Formula	Space group	Case	Functional	Remark	Result	experiment
hafnium nitride	P-62m	-	HSE	-	DOS near EF (about ±0.2 eV) 0.312 states/eV per atom	-
Ba2LaTaO6	C2/m	-3% (001) biaxial strain, out-of-plane dimension fixed	r2SCAN+D3(BJ)	-	lowest zone-center optical phonon frequency (negative if imaginary) 90.15 1/cm; direction-averaged optical dielectric constant 4.385; mean long-wavelength refractive index 2.094	-
post-perovskite calcium stannate	-	-	HSE	-	calculated VBM–CBM gap 4.33 eV	CaSnO3 (orthorhombic perovskite): band gap = 4.4 eV
ordered In0.4Ga0.4Al0.2As	I-4m2	under biaxial strain of +0.8% in the (001) plane	r²SCAN	-	calculated minimum direct energy gap 0.721 eV	-
Ni3Co4Ge2	P-3m1	-	r²SCAN	doubtful	lowest zone-center optical phonon frequency (negative if imaginary) 104.5 1/cm	-
Ti2Ge	I4/mcm	at the lattice parameters of Hf2Ge	r²SCAN	without LO-TO splitting	ω_max(Γ) 250 1/cm	-
Cd2Zn2SeS3	C2	-	DFT-LDA	-	vt (polycrystal) 2.258 km/s; Debye temperature from elastic constants 269.1 K	-
TaVPt6	Cmmm	+0.8% biaxial strain in the (001) plane	GGA-PBEsol	-	net magnetization 0.08 μB per atom	-
Ru8Ga	I4/mmm	-	SevenNet-l3i5 (machine-learned potential)	without LO-TO splitting	ω_max(Γ) 222 1/cm	-
AgTeF6	Fm-3m	-	HSE	-	lowest zone-center optical phonon frequency (negative if imaginary) 34.58 1/cm	-
BeHg4Te5	I-4	-	HSE	-	average volume per atom 32.1 Å^3/atom	-
SrAl2Te4	P4/nbm	-3% biaxial strain in the (110) plane, other dimensions held	HSE	-	calculated VBM–CBM gap 1.92 eV	-
ordered Mg0.5Zn0.5Se	Pmn21	-	HSE06+BSE	-	RI at 589 nm (incl. excitons) 2.622	-
TlScCdF6	P312	-	HSE	-	calculated minimum direct energy gap 5.965 eV	-
thiogallate-type cadmium aluminum selenide	-	at the lattice parameters of MgAl2Se4	Hartree-Fock	without LO-TO splitting	ω_max(Γ) 389 1/cm	-
ordered Hf0.5Zr0.25Ti0.25O2	Cmm2	under biaxial strain of +2.4% in the (001) plane	r2SCAN+rVV10	-	average volume per atom 12.4 Å^3/atom	-
InCu2Sn4	R-3m	+2% biaxial strain in the (11-20) plane, other dimensions held	PET-OMAD-S (machine-learned potential)	-	total energy per atom referenced to zero strain 6.373 meV/atom; average in-plane stress (tensile positive) 2.157 GPa	-
Ir3Al5	P2/m	-	HSE	without LO-TO splitting	ω_max(Γ) 450 1/cm	-
FrKI2	R-3m	under biaxial strain of -1.5% in the (0001) plane	r²SCAN	-	cell parameter a 5.188 Å; unit cell dimension c 26.88 Å; ρ_calc 4.103 g/cm³; average nearest-neighbor distance 3.664 Å; smallest first-neighbour distance of potassium 3.581 Å; d_max from K to its first coordination shell 3.581 Å	-
ordered GaP0.2As0.8	I-4m2	under biaxial strain of -1.6% in the (001) plane	HSE	-	calculated minimum direct energy gap 1.638 eV; total energy per atom referenced to zero strain 4.809 meV/atom; average in-plane stress (tensile positive) -2.195 GPa	unstrained GaP0.2As0.8 (alloy, F-43m): band gap = 1.62 eV (300 K)
Ga2Al2P3Sb	R3m	+2.25% shear strain between [0001] and [1-100]	GFN1-xTB (tight binding)	without LO-TO splitting	ω_max(Γ) 453 1/cm	-
ZrTiPt	P4/nmm	-	r²SCAN	without LO-TO splitting	ω_max(Γ) 302 1/cm	-
scheelite calcium tungstate	-	under biaxial strain of -0.75% in the (001) plane	r²SCAN	-	static relative permittivity 10.3	unstrained CaWO4 (I41/a): static permittivity = 10 (ceramic, microwave frequency, sintered 1150 C)
Sr8PtAu	C2/m	-	r2SCAN+SOC	-	DOS near EF (about ±0.4 eV) 0.872 states/eV per atom	-
Y2AsN	P4/mmm	-	RPA@r2SCAN	doubtful: it includes the strain energy of another functional's geometry	formation energy per atom -1.34 eV/atom	-
PdNi2Ga	P4/mmm	-	HSE	doubtful: it relaxed to a cell whose proportions differ from the given one's by over 8%	net magnetization 0.34 μB per atom	-
ordered Ba0.5Ca0.5AuAg	P-3m1	pressure: 4 GPa	r²SCAN	-	change in cell volume -6.696 %	-
Ca2LaNbO6	C2/m	-	SevenNet-0 (machine-learned potential)	-	formation energy per atom -3.01 eV/atom	-
ordered ZnTe0.5Se0.5	P-4m2	-	B1WC	-	calculated VBM–CBM gap 1.81 eV	ZnTe0.5Se0.5 (alloy, F-43m): band gap = 2.3 eV
Mn2CoGe	F-43m	-3% (001) biaxial strain, out-of-plane dimension fixed	PBEsol+DMFT	-	largest persistent d-electron local moment in the paramagnet 3.085 Bohr magnetons; instantaneous d-shell moment (maximum over sites) 3.342 Bohr magnetons	-
wurtzite ZnS	P63mc	+1% biaxial strain in the (10-10) plane	PBEsol+D3(BJ)	-	calculated minimum direct energy gap 1.948 eV	unstrained ZnS (2H, P63mc): band gap = 3.91 eV (2 K, gap at Gamma)
TaNbCo3Ag	R3m	at the lattice parameters of TaNbCo3Cu	r²SCAN	-	calculated VBM–CBM gap 0.00 eV	-